We ran PW91+U on MgCr2O4 (#141) and found that its largest on-site spin moment is 2.941 Bohr magnetons. Measurements on it find an ordered moment of 1.94 μB (for Cr, neutron diffraction).

We ran HSE06 on a neutral Ga-on-In antisite in In2GaAlO6 (P-6m2) (30-atom cell) and found that its calculated largest gap near E_F is 3.402 eV and its calculated electronic gap between occupied and empty levels is 3.402 eV.

We ran PET-MAD-S 1.6 (machine-learned potential) on Cs2PbSnBr6 (#225) and found that its formation energy per atom is -1.5 eV atom⁻¹.

When the (110) surface of rock-salt AgCl (Fm-3m) (15.4 Å film) is calculated with r2SCAN+rVV10 (remark: doubtful: it includes the strain energy of another functional's geometry), the specific surface energy is 0.6 J/m2.

We ran LDA on neutral interstitial nitrogen (N_i) in Ag3Al4 (#139) (35-atom host supercell, Ag-rich regime) (remark: doubtful: it includes the strain energy of another functional's geometry) and found that its ΔE_f is -0.8 eV.

We ran rev-vdW-DF2 on bismuth substituting for selenium (BiSe) (site 3 of 3) in Ge4SSe3 (#6) (16.7% Bi doping) and found that its unit-cell edge length a is 4.247 Å, its b is 3.914 Å, its lattice constant c is 11.51 Å, its mean distance between the dopant and its 3 nearest neighbours is 2.899 Å and its relative variation of the volume per atom is 4.718 %.

We ran SevenNet-l3i5 (machine-learned potential) on antimony substituting for titanium (SbTi) in Zr2TiSiO8 (#119) (substitution level 1/4) and found that its substitutional energy is 6.0 eV.

When the (11-20) surface plane of B4 MgO (13.2 Å thick layer) is calculated with r2SCAN+D4, the IP is 5.9 eV. In the lab, MgO (Fm-3m) shows an ionisation energy of 9.1 eV (UPS).

We ran rev-vdW-DF2 on SbBN2 (#156) (remark: doubtful: the average over energy may be far from the value at the Fermi level itself, and can even change the other way) and found that its density of states within about 0.4 eV of the Fermi energy is 0.027 states/eV per atom.

We ran HSE06@PBE on the (110) surface of zinc-blende CdS (F-43m) (16.8 Å film) and found that its calculated min. direct gap is 2.178 eV. As measured, bulk CdS (zincblende, F-43m) has a band gap of 2.4 eV (300 K, direct).

We ran r2SCAN on ZrTi2NbB8 (#65) and found that its density of states within about 0.4 eV of the Fermi energy is 0.197 states/eV per atom and its enthalpy of mixing ΔH_mix from the P6/mmm end members ZrNb3B8 and ZrTi3B8 is -9.910 meV/atom.

We ran PBE on the (11-20) surface plane of CuPt-type PtAg (5.6 Å thick layer) and found that its work function is 4.6 eV.

When HfZrGeSiO8 (#82) is calculated with PBEsol, the enthalpy of mixing ΔH_mix from the I-4 end members Zr2GeSiO8 and Hf2GeSiO8 is 0.349 meV/atom.

We ran r2SCAN+rVV10 on the (10-10) surface plane of hcp Cd (15.2 Å thick layer) (remark: doubtful) and found that its density of states within about 0.2 eV of the Fermi energy is 0.325 states/eV per atom.

We ran SCAN on WMoO6 (#6) and found that its calculated electronic band gap is 1.6 eV.

We ran HSE06@PBE on the (110) surface plane of GaSb-I (4.3 Å thick layer) and found that its calculated min. direct gap is 1.853 eV. When bulk GaSb (ZnS type, F-43m) is measured, the band gap is 0.7 eV (298 K).